Computed values

r2SCAN shifted to the HSE06 gap run on O8 Sr3 Ta2 (space group R-3m, no. 166) finished: direct absorption edge (α = 1 μm⁻¹) = 6.10 eV, calculated energy difference ΔE (absorption onset minus band gap) = 0.36 eV, direct absorption edge (α = 10 μm⁻¹) = 7.04 eV, coefficient of direct absorption for 589 nm light = 0.00 per μm, limiting efficiency of a 0.5-micrometre-thick solar cell based on the direct absorption spectrum = 0.0 %
r²SCAN run on B1 O2 Se1 Y1 (space group Cmc21, no. 36) finished: E_g (r2SCAN, no SOC) = 2.77 eV [measured: band gap 3.45 eV (optical)]
r2SCAN+SOC run on B1 H5 N1 Na1 (space group Pbca, no. 61) finished: spin splitting of the valence band = 0.00 meV, valence-band linear Rashba/Dresselhaus spin-splitting coefficient = 0.00 eV Å, conduction-electron spin splitting = 0.00 meV, conduction band spin splitting parameter α_c = 0.00 eV Å
r²SCAN run on Cs1 F5 Hg1 Rb2 (space group I4/mcm, no. 140) finished: nearest-neighbour Hg–F distance = 2.16 Å, nearest-neighbour Rb–F distance = 2.71 Å, nearest-neighbour Cs–F distance = 3.24 Å
r²SCAN run on Mn1 Na2 S6 V2 (space group C2/m, no. 12) finished: Bader volume averaged over Na sites = 9.3 Å3, Bader volume averaged over Mn sites = 9.4 Å3, Bader volume averaged over V sites = 9.5 Å3, Bader volume averaged over S sites = 27.2 Å3
r2SCAN+U run on Cs1 F6 Rb1 W1 (space group P-31c, no. 163) finished: volume per atom = 23.0 A^3/atom
r²SCAN run on MnRuRhGa (space group F-43m) finished: bulk elastic modulus = 211 GPa
r²SCAN run on Ag2 Ba1 Ga1 (space group R-3m, no. 166) finished: Fermi-level DOS projected onto Ba 5d orbitals (per eV per Ba atom) = 0.62, Fermi-level DOS projected onto Ag 4d orbitals (per eV per Ag atom) = 0.075, Fermi-level DOS projected onto Ga 4s orbitals (per eV per Ga atom) = 0.047, Fermi-level DOS projected onto Ga 4p orbitals (per eV per Ga atom) = 0.94
r²SCAN run on Ti2Pd9Bi (space group P4/mmm) finished: per-atom electron population of the occupied Ti(3d) states = 2.6, titanium 3d band centre (filled states only, Fermi level at zero) = -2.86 eV, per-atom electron population of the occupied Pd(4d) states = 9.3, palladium 4d band centre (filled states only, Fermi level at zero) = -3.32 eV, per-atom electron population of the occupied Bi(6s) states = 1.7, bismuth 6s band centre (filled states only, Fermi level at zero) = -11.52 eV
r2SCAN+rVV10 run on Cl6 Ir1 K1 Mg1 (space group P-31c, no. 163) finished: conduction-band effective mass = 14.00 m₀
r2SCAN+U run on Li1 Mo1 O6 Sr3 (space group C2/c, no. 15) finished: shear modulus = 50.3 GPa, Young's modulus of elasticity = 130 GPa, Poisson's ratio σ = 0.29, crystallographic density D_x = 5.04 g/cm3, bulk modulus under hydrostatic loading = 102 GPa, universal anisotropy index (5G_V/G_R + K_V/K_R − 6) = 0.22
r²SCAN run on In1 Mg1 Sr3 (space group Cmcm, no. 63) finished: average partial charge on strontium by Bader partitioning = 1.09 e, average partial charge on magnesium by Bader partitioning = -1.13 e, average partial charge on indium by Bader partitioning = -2.15 e
r²SCAN run on Ag1 Cr4 Mn1 S8 (space group F-43m, no. 216) finished: elastic constant C11 = 118 GPa, elastic constant C12 = 74.4 GPa, elastic constant C44 = 30.3 GPa
r²SCAN run on CuZn11Ga17 (space group Cm) finished: volume per atom = 16.7 A^3/atom
r²SCAN run on Ga1 La1 Mg2 (space group Cmcm, no. 63) finished: Fermi-level DOS projected onto La 5d orbitals (per eV per La atom) = 0.65, Fermi-level DOS projected onto La 4f orbitals (per eV per La atom) = 0.047, Fermi-level DOS projected onto Ga 4s orbitals (per eV per Ga atom) = 0.010, Fermi-level DOS projected onto Ga 4p orbitals (per eV per Ga atom) = 0.14
r2SCAN+U run on Ce1 Cr1 Cs1 O4 (space group Imma, no. 74) finished: conduction-band effective mass along b = 17 m₀
r²SCAN run on YPtAl3 (space group P21/m) finished: Fermi-level DOS projected onto Y 4d orbitals (per eV per Y atom) = 0.67, Fermi-level DOS projected onto Pt 5d orbitals (per eV per Pt atom) = 0.16, Fermi-level DOS projected onto Al 3p orbitals (per eV per Al atom) = 0.24
r²SCAN run on chalcopyrite BeSiAs2 finished: Pugh ratio (K/G) = 1.31, longitudinal sound velocity v_L = 6.42 km s⁻¹, transverse speed of sound = 3.95 km s⁻¹, average acoustic velocity = 4.36 km s⁻¹, θ_Debye = 487 K, theoretical minimum κ_L = 1.1 W/m·K
r2SCAN+rVV10 run on Br5 Ce4 Mn1 (space group C2/m, no. 12) finished: per-atom electron population of the occupied Ce(5d) states = 2.0, VBM-referenced center of mass of the occupied Ce 5d partial DOS = -2.27 eV, per-atom electron population of the occupied Ce(4f) states = 1.2, VBM-referenced center of mass of the occupied Ce 4f partial DOS = -0.35 eV, per-atom electron population of the occupied Mn(3d) states = 5.7, VBM-referenced center of mass of the occupied Mn 3d partial DOS = -1.74 eV
r²SCAN run on Rh2 Si1 (space group Fm-3m, no. 225) finished: calculated band gap = 0.00 eV
r2SCAN+rVV10 run on Br6 Cl1 Np1 (space group C2/m, no. 12) finished: volume per atom = 38.2 A^3/atom
r²SCAN run on Ni1 Ru1 Sc1 (space group Imma, no. 74) finished: Bader volume averaged over Sc sites = 10.7 Å3, Bader volume averaged over Ni sites = 14.4 Å3, Bader volume averaged over Ru sites = 19.2 Å3
r²SCAN run on Ga3 Ni1 Zr4 (space group Pmm2, no. 25) finished: Drude plasma frequency = 2.91 eV, root-mean-square Fermi velocity = 2.85 ×10⁵ m/s, figure of merit ρ_0λ = 17.9 ×10⁻¹⁶ Ω m², plasma frequency along the direction where it is lowest = 2.05 eV, maximum plasma frequency = 3.64 eV, figure of merit ρλ along the optimal transport axis = 11.9 ×10⁻¹⁶ Ω m²
r²SCAN run on Ga3 La2 Ni2 Sn1 (space group Cmmm, no. 65) finished: magnitude of the Ni quadrupole coupling constant = 9.74 MHz, highest Ni NQR frequency = 4.92 MHz, Sn-site V_zz = 17.1 ×10²¹ V/m², EFG asymmetry parameter η at the Sn site = 0.47